Experimentally, HfO2 (monoclinic, P21/c) has a smallest direct gap of 5.61 eV (powder, 300 K, diffuse reflectance). When cubic hafnium oxide [Fm-3m] is calculated with GW (G₀W₀@PBE), the calculated smallest valence-to-conduction band gap at the same k-point is 5.174 eV. In experiments on unstrained InN (wurtzite, P63mc), the band gap is 0.7 eV (298 K, approximate). When B1 indium nitride (on the lattice of ScN) is calculated with hybrid DFT (HSE06), the calculated smallest valence-to-conduction band gap at the same k-point is 2.874 eV. We ran PBE+D4 on Sr2CaF6 [Immm] and found that its calculated smallest valence-to-conduction band gap at the same k-point is 7.182 eV. We ran r²SCAN+D3(BJ) on LiAsO3 [R3m] and found that its calculated smallest valence-to-conduction band gap at the same k-point is 1.695 eV. We ran DFT (r2SCAN) on cubic double perovskite ScPb2TaO6 and found that its calculated smallest valence-to-conduction band gap at the same k-point is 3.058 eV. We ran DFT (LDA) on HfSSe [P2/m] (+3% biaxial strain in the (100) plane) and found that its calculated smallest valence-to-conduction band gap at the same k-point is 0.515 eV. When NaTa3O8 [Pmmn] (+1.2% uniaxial strain along [010]) is calculated with HSE06@PBE, the calculated smallest valence-to-conduction band gap at the same k-point is 5.080 eV. We ran GFN1-xTB (tight binding) on GeSi3 [P3m1] (+2% biaxial strain in the (10-10) plane) and found that its calculated smallest valence-to-conduction band gap at the same k-point is 0.620 eV. We ran HSEsol on KYTi2O6 [P4/mmm] and found that its calculated smallest valence-to-conduction band gap at the same k-point is 3.490 eV. When LiCuBr2 [P-4m2] (+1.5% biaxial strain in the (001) plane) is calculated with B3PW91, the calculated smallest valence-to-conduction band gap at the same k-point is 2.980 eV. When an isolated sheet of hafnium nitride iodide (-1% biaxial strain in its plane) is calculated with DFT (PBEsol), the calculated smallest valence-to-conduction band gap at the same k-point is 2.129 eV. We ran hybrid DFT (HSE06) on an isolated sheet of ScSb3Se2Te4 (+4.8% uniaxial strain in its plane, at right angles to a shortest lattice vector, other dimensions held) and found that its calculated smallest valence-to-conduction band gap at the same k-point is 1.512 eV. Experimentally, BN (hexagonal (layered), P63/mmc) has a smallest direct gap of 6.42 eV (film, 300 K, photocurrent excitation spectroscopy). We ran GW (G₀W₀@PBE) on w-boron nitride (+0.8% biaxial strain in the (10-10) plane) and found that its calculated smallest valence-to-conduction band gap at the same k-point is 10.22 eV. In experiments on ZnO (hexagonal, P63mc), the band gap is 3.3 eV. When body-centered tetragonal zinc oxide is calculated with LAK, the calculated smallest valence-to-conduction band gap at the same k-point is 1.378 eV. We ran PBE0@PBE on GeSi3O8 [Immm] (at 8 GPa) and found that its calculated smallest valence-to-conduction band gap at the same k-point is 7.033 eV. We ran DFT (PBEsol) on Pb3ZrTi2O9 [Cm] (-0.5% biaxial strain in the (001) plane) and found that its calculated smallest valence-to-conduction band gap at the same k-point is 2.461 eV.